Calculated properties

Calculations on orthorhombic Ca$_{5}$MgIn$_{6}$ (Immm, no. 71) with r²SCAN yield a width of hyperbolic range of 0.00 eV and a mean interband ε2 from 800 to 2500 nm of 33. With HSE, we obtain for AgInTe2 (I-42d) a calculated least direct gap of 0.99 eV, a calculated band gap with spin-orbit coupling of 0.76 eV and a calculated least direct gap with spin-orbit coupling of 0.76 eV. Experimentally, AgInTe2 (I-42d) has a smallest direct gap of 1.12 eV (300 K, absorption) and a band gap of 0.95 eV (photoconductivity). Calculations on monoclinic CaMnGe$_{2}$ (P2$_{1}$/m, no. 11) with r²SCAN yield a field gradient Vzz (Ca) of -1.02 ×10²¹ V/m², a field gradient's asymmetry (Ca) of 0.56, a quadrupole coupling size (Ca) of 1.01 MHz, a highest NQR line (Ca) of 0.209 MHz, a field gradient Vzz (Mn) of -4.01 ×10²¹ V/m² and a field gradient's asymmetry (Mn) of 0.77. Calculations on tetragonal silver tetrathiotungstate (Ag$_{2}$WS$_{4}$) (P-42m, no. 111) with r2SCAN+rVV10 yield an electrons per atom (filled shells, Ag 4d) of 9.7, a band centre from the valence band top (filled shells, Ag 4d) of -4.12 eV, an electrons per atom (filled shells, W 5d) of 4.7, an electrons per atom (filled shells, S 3p) of 4.5 and a band centre from the valence band top (filled shells, S 3p) of -3.23 eV. Calculations on monoclinic Cs$_{3}$PrAc$_{2}$Se$_{6}$ (C2/m, no. 12) with r2SCAN+rVV10 shifted to the HSE06 gap yield a refractive index at long wavelengths of 2.20, an electronic permittivity of 4.83, a refractive index at 589 nm of 2.32, a birefringence at long wavelengths of 0.078, a birefringence at 589 nm of 0.105 and a Abbe number of 12. With r2SCAN+U+rVV10, we obtain for trigonal Cs$_{3}$NaMn$_{2}$I$_{9}$ (P-3m1, no. 164) a resistivity times mean free path along worst axis of 273 ×10⁻¹⁶ Ω m² and a spin polarisation of current of 92 %. With r²SCAN, we obtain for monoclinic Y$_{2}$Co$_{2}$SnSiC (Cm, no. 8) an elastic constant (C44) of 90.1 GPa, an elastic constant (C55) of 54.7 GPa, an elastic constant (C66) of 59.2 GPa, an elastic constant (C15) of 4.2 GPa, an elastic constant (C25) of 9.5 GPa and an elastic constant (C35) of -13.7 GPa. Calculations on Li2Ge2O5 (Ccc2) with HSE yield a calculated band gap of 5.3 eV.